| compound | symmetry | lab value | theory | cell volume per atom [Å3/atom] |
|---|---|---|---|---|
| TiMoCoAu | P4mm, No. 99 | - | PBE | 15 |
| InBP$_2$ | R3m, No. 160 | - | PBE | 19 |
| Ga$_3$Sb$_2$As | Cm, No. 8 | - | PET-MAD-S 1.6 (machine-learned potential) | 27 |
| Ni$_2$GeSi | P2$_1$/m, No. 11 | - | PBEsol | 12 |
| ScRu | R-3m, No. 166 | ScRu (Pm-3m): volume 16.43 Å³/atom (diffraction) | PET-MAD-S 1.6 (machine-learned potential) | 16 |
| GaInN2 | R-3m | - | PET-OMat-S+D3(BJ) (machine-learned potential) | 11 |
| NbHfO4 | P-4m2 | - | PBEsol | 11 |
| PtF4 | Fdd2 | volume 12.71 Å³/atom (293 K, diffraction) | PBE | 14 |
| Ti$_3$Pt$_3$Ge$_2$Si | I-4m2, No. 119 | - | PBE | 18 |
| BiSbSTe$_2$ | C2/m, No. 12 | - | PBE+D3(BJ) | 30 |
| SrCaAu$_4$O$_8$ | I-4, No. 82 | - | revPBE | 14 |
| HfTaSi$_4$ | C2/m, No. 12 | - | r2SCAN | 16 |